Calculated properties

[LDA] PbNCSCl (P21/m): volume = 19.3 Å³ per atom [measured: PbNCSCl (Pnma): volume 20.74 Å³/atom (293 K, diffraction)]
[optB86b-vdW] Pb4Ga2NbVO12 (I4/mmm) (remark: doubtful: it includes the strain energy of another functional's geometry): energy of mixing from Pb2GaNbO6 and Pb2GaVO6 in the P4/mmm structure = -0.038 meV/atom
[PBE] MgZnO2 (R-3m), (11-20) surface, 7.5 Å film: electron affinity = 3.43 eV
[WC] CuAu-ordered InGaSb2 (P-4m2): computed band gap = 0.00 eV [measured: Ga0.5In0.5Sb (alloy, F-43m): band gap 0.34 eV]
[PBEsol] ordered W0.25Mo0.75N (P-3m1), B_N defect (next to 3 Mo and 3 W), 1/16 substitution: lattice constant a = 2.842 Å, lattice constant c = 11.36 Å, mean distance from the doped site to its 6 nearest neighbours = 2.184 Å, change in volume per atom = 0.662 %
[PBE] α-cristobalite GeO2 (P41212), (001) surface, 9.1 Å film: surface energy = 1.42 J/m²
[HSE06] BiNbS2Se2 (Pm), 2D slab, 2L: computed band gap = 0.59 eV
[HSE06] B1 potassium fluoride: computed smallest direct gap = 8.364 eV [measured: band gap 10.7 eV (rocksalt)]
[r2SCAN] fluorite-type nickel disilicide(111) surface, 15.6 Å thick: density of states within about 0.2 eV of the Fermi level = 0.290 states/eV per atom
[PBE] Ti3CN2 (P-3m1): density of states within about 0.4 eV of the Fermi level = 0.374 states/eV per atom
[PBEsol] SrNi2Ge2(100) surface (I4/mmm), 12.4 Å thick: surface energy = 1.20 J/m²
[HSE06] rutile-type calcium bromide(001) surface (P4_2/mnm), 4.4 Å thick: computed band gap = 5.86 eV
[HSE06@PBE] cesium iodide, thin (001)-oriented layer, about 12 Å thick, with silver in place of the outermost cesium: computed smallest direct gap = 1.890 eV
[HSEsol] In2AlPAs2 (P3m1), (11-20) surface, 8.4 Å film: ionization potential = 5.65 eV
[MACE-MPA-0 (machine-learned potential)] In6AlPAs6 (P1), P_i^× defect, 28-site supercell, all Δμ = 0 relative to the elemental phases: defect formation energy = 1.69 eV
[PBE+D3(BJ)] BiSbTe3 (C2/m) (remark: doubtful: the gap is so narrow that the bands may be crossed or inverted): computed smallest direct gap = 0.065 eV
[PBEsol] M'-type lutetium tantalate: energy of formation = -3.32 eV per atom
[PBEsol] Si2CGe(100) surface (Pmn2_1), 5.1 Å thick: work function = 4.87 eV
[WC] GeSiO4 (C2221): computed widest gap near the Fermi level = 4.288 eV, computed gap between filled and empty levels = 4.288 eV
[vdW-DF-C09] LaYO3 (C2/m), (001) surface, 22.9 Å film: electron affinity = 1.35 eV
[PBE] KAs4O6Cl (P6/mmm), Bi_As defect, 1/12 substitution: computed widest gap near the Fermi level = 2.898 eV, computed gap between filled and empty levels = 2.898 eV
[LDA] ordered In0.5Ga0.5N, thin (010)-oriented layer, approximately 12 Å thick, indexed in the unit cell of the ordered structure: ionization potential = 5.49 eV
[PBE] Pt2TiAl6 (C2/m), Cd_Al defect (4-fold site), 1/24 substitution: lattice constant a = 5.819 Å, lattice constant b = 5.835 Å, lattice constant c = 10.38 Å, mean distance from the doped site to its 4 nearest neighbours = 2.705 Å, change in volume per atom = 1.014 %
[LDA] W2CoB2 (Immm), (100) surface, 7.9 Å film: work function = 4.99 eV
[LDA] Cd4Zn2Te5S (P1): energy of mixing from Cd2ZnTe3 and Cd2ZnS3 in the C2 structure = 13.03 meV/atom
[rev-vdW-DF2] ordered Sb2S0.5Se1.5Te (P1), V_Sb^× defect (site 3 of 4), supercell of 30 atoms: mean outward shift of the defect site's first shell of neighbours = 0.084 Å, largest shift of a host atom = 0.197 Å
[PBEsol] tin dioxide(0001) surface (P3_121), 10.4 Å thick: computed band gap = 1.71 eV [measured: SnO2 (P42/mnm): band gap 3.6 eV (n-type)]
[AM05] ordered Si0.5Ge0.5 (Ama2), V_Ge^× defect (next to 1 Ge and 3 Si), germanium-rich, 32 atoms/cell (remark: doubtful: it includes the strain energy of another functional's geometry): defect formation energy = 2.59 eV
[PBE] ordered Hf0.75Zr0.25C (R-3m), V_Hf^× defect (site 1 of 2), supercell of 32 atoms: mean outward shift of the defect site's first shell of neighbours = 0.091 Å, largest shift of a host atom = 0.094 Å
[PBEsol] HfOs (Pm-3m), (110) surface, 4.6 Å film (remark: doubtful): density of states within about 0.2 eV of the Fermi level = 0.619 states/eV per atom
[PBEsol] CaCuP (P6_3/mmc): lattice constant a = 3.987 Å, lattice constant c = 7.799 Å [measured: a = 4.06, c = 7.811 Å (powder XRD)]
[PBEsol] niobium(110) surface, 7.0 Å thick: density of states within about 0.2 eV of the Fermi level = 1.399 states/eV per atom